DFT results

* Ag₃PS₄ (P4̄3n): DFT (r2SCAN) mean atomic volume 20.8 Å^3/atom; vs measured: Ag3PS4 (Pmn21): volume = 21.32 Å³/atom (diffraction)
* PtSr₃O₆ (R3̄): DFT (r2SCAN) mean atomic volume 16.0 Å^3/atom
* K₂CdCr₂O₈·2H₂O (P1̄): DFT (r2SCAN) mean atomic volume 13.0 Å^3/atom
* Sc₂Zn₂O₅ (R3m): DFT (r2SCAN) mean atomic volume 12.2 Å^3/atom
* Ti₂La₂SiO₉ (C2/m): DFT (r2SCAN) mean atomic volume 12.5 Å^3/atom; vs measured: volume = 12.42 Å³/atom (diffraction)
* rock-salt LuS: DFT (r2SCAN) mean atomic volume 19.3 Å^3/atom; vs measured: volume = 18.82 Å³/atom (diffraction)
* BiErSe₃ (P2₁/m): r²SCAN+rVV10 mean atomic volume 29.3 Å^3/atom
* MgBe2Se3 (Cc): DFT (r2SCAN) mean atomic volume 19.9 Å^3/atom
* ScYO₃ (P6₃cm): DFT (r2SCAN) mean atomic volume 13.4 Å^3/atom
* Mn₂Zn₄K₂Si₄O₁₅ (Imm2): r²SCAN+U mean atomic volume 13.7 Å^3/atom; vs measured: volume = 13.65 Å³/atom (diffraction)
* Ga₂Sr₃N₄ (Pnna): DFT (r2SCAN) mean atomic volume 16.1 Å^3/atom
* Tb2Cr2C3 (C2/m): DFT (r2SCAN) mean atomic volume 13.6 Å^3/atom